PET-OMat-S (machine-learned potential) run on SiC (P6₃mc), (0001) biaxial strain, ε = +0.5% finished: V/N = 10.6 Å³ per atom; vs measured: unstrained SiC (R3m): volume = 10.36 Å³/atom (diffraction)
PBEsol run on PbZrO₂Se (P4/mmm), P = 6 GPa finished: V/N = 17.6 Å³ per atom
PBEsol run on AlB₂P₂Sb (P3m1) finished: V/N = 16.6 Å³ per atom
PBEsol run on ordered CdSe₀.₅Te₀.₅ (R3m), (0001) biaxial strain, ε = +2% finished: V/N = 31.9 Å³ per atom
PBE+D3(BJ) run on SnZrNb₂S₈ (P3m1), (0001) biaxial strain, ε = -0.8% finished: V/N = 20.0 Å³ per atom
PET-OMat-S (machine-learned potential) run on beta-SrSi₂ (I4₁/amd), (110) biaxial strain, ε = -1.5% finished: V/N = 22.6 Å³ per atom; vs measured: unstrained SrSi2 (I41/amd): volume = 22.63 Å³/atom (diffraction)
LDA run on TiS2 (P-3m1) finished: V/N = 17.3 Å³ per atom; vs measured: volume = 19.14 Å³/atom (diffraction)
MACE-MPA-0 (machine-learned potential) run on LiCrNbO₄ (Imma) (remark: doubtful: it relaxed to a cell whose proportions differ from the given one's by over 8%) finished: V/N = 11.3 Å³ per atom
LDA run on In₃NSb₂ (Immm), P = 4.5 GPa finished: V/N = 20.7 Å³ per atom
PBEsol run on MgZn₂O₃ (Cm), (100) biaxial strain, ε = -1.2% finished: V/N = 11.7 Å³ per atom
PBE+D3(BJ) run on InTe (P-6m2) finished: V/N = 35.2 Å³ per atom; vs measured: InTe (Fm-3m): volume = 29.22 Å³/atom (diffraction)
r2SCAN run on B2 RuAl finished: V/N = 13.3 Å³ per atom; vs measured: volume = 13.39 Å³/atom (diffraction)
MACE-MPA-0 (machine-learned potential) run on CuZr (Cm), (100) biaxial strain, ε = +2.4% finished: V/N = 18.0 Å³ per atom
PBEsol run on rock-salt InAs (Fm-3m) finished: V/N = 22.6 Å³ per atom; vs measured: InAs (F-43m): volume = 27.79 Å³/atom (diffraction)
PET-OMat-S (machine-learned potential) run on Ga2PAs (R3m) finished: V/N = 22.3 Å³ per atom
PBEsol run on InSb (Cmcm) finished: V/N = 27.0 Å³ per atom; vs measured: InSb (F-43m): volume = 33.85 Å³/atom (diffraction)
PBE run on Ba₂TiSnO₆ (Pmm2), (010) biaxial strain, ε = +0.5% finished: V/N = 14.2 Å³ per atom
r2SCAN run on Ba₂TaZrO₆ (P4/mmm), P = 7.5 GPa finished: V/N = 13.8 Å³ per atom
PBEsol run on BiScO₃ (P3m1) finished: V/N = 13.6 Å³ per atom; vs measured: BiScO3 (C2): volume = 13.73 Å³/atom (diffraction)
PET-OMAD-S (machine-learned potential) run on ordered In₀.₅Ga₀.₅N (P3m1), uniaxially strained by +0.5% along [0001] finished: V/N = 13.5 Å³ per atom
PBEsol run on Sn3Si7 (R3m), -0.75% biaxial strain in the (0001) plane finished: V/N = 23.8 Å³ per atom
PBE run on Y₃GaN₄ (P3m1), P = 8 GPa finished: V/N = 15.3 Å³ per atom
PBE run on HfZr₂O₆ (C2), uniaxially strained by -2% along [001] finished: V/N = 25.2 Å³ per atom
vdW-DF-C09 run on PdCuCoSn (P3m1) finished: V/N = 15.9 Å³ per atom